Simulation summary

r2SCAN shifted to the HSE06 gap predicts that cubic zirconium pyrovanadate (Pa3̄) has a refractive index n (λ → ∞) of 1.95, an optical permittivity ε_opt of 3.80, a n at 589 nm of 2.02, an Abbe number of 17, a photon energy at which the direct absorption coefficient reaches 1 μm⁻¹ of 4.16 eV and a calculated energy difference ΔE (absorption onset minus band gap) of 0.11 eV.
r2SCAN+rVV10 predicts that C14H18Cl2N2 (C2) has a shortest H–N bond length of 1.03 Å, a shortest C–H bond length of 1.08 Å, a NN C–C separation of 1.38 Å and a shortest H–Cl bond length of 2.04 Å.
r²SCAN predicts that CaN₃Ti₂ (Immm) has an electronic DOS at the Fermi energy of 0.42 per eV per atom.
r²SCAN gives Co₅La (Imma) a normalized volume derivative of the magnetic moment, (V/M)(dM/dV) of 0.63 and a bulk modulus of 124 GPa. Experiment gives Co5La (hexagonal CaCu5-type, P6/mmm) a bulk modulus of 104 GPa (powder, 300 K, angle-dispersive synchrotron x-ray diffraction in diamond anvil cell).
r²SCAN gives Y3Cu2 (Cmmm) an avg. Bader charge (Y) of 0.99 e and an avg. Bader charge (Cu) of -1.49 e.
r²SCAN gives NiPtTi₂ (P4/mmm) a volume per atom of 14.3 Å3/atom.
r²SCAN gives AuF₁₂Na₆ (P1̄) an avg. Bader charge (Na) of 0.90 e, an avg. Bader charge (Au) of 2.20 e and an avg. Bader charge (F) of -0.64 e.
r²SCAN predicts that ErLi₃Pm₂Se₆ (C2/m) has an energy separation ΔE to the next valence band of 0.09 eV.
r²SCAN gives Ge₄IrLa₂Zn₃ (P4̄m2) an electronic DOS at the Fermi energy of 0.45 per eV per atom.
r²SCAN predicts that Al₁₆La₂Pt₉ (Immm) has a shortest Pt–Al bond length of 2.51 Å and a shortest La–Pt bond length of 3.31 Å.
r²SCAN gives neptunium-237 Mössbauer spectra of Br₆NaNpRb (P3̄1c) a Np isomer shift relative to NpAl₂ of -2 mm/s.
r2SCAN+rVV10 predicts that Rb₂Mn₂C₁₂O₁₂·2H₂O (P2₁/c) has a ⟨μ_spin(Mn)⟩ including induced moments of 5 Bohr magnetons.
r²SCAN gives AuIrLa₂Mg₄ (Amm2) a heat of formation of -0.53 eV/atom.
r²SCAN predicts that In₄PdPt₃Sr₂ (P4̄m2) has a real dielectric function ε_1(633 nm) of -9.3 and an absorptive part ε_2 of the complex permittivity for 633 nm light of 13.
r²SCAN gives B₂OsTb (Pnma) a B_0 of 216 GPa.
r²SCAN gives HfSn(BO3)2 (R-3) an absolute value of eQV_zz/h at the oxygen nucleus of 3.37 MHz and a frequency of the uppermost O NQR line of 0.909 MHz.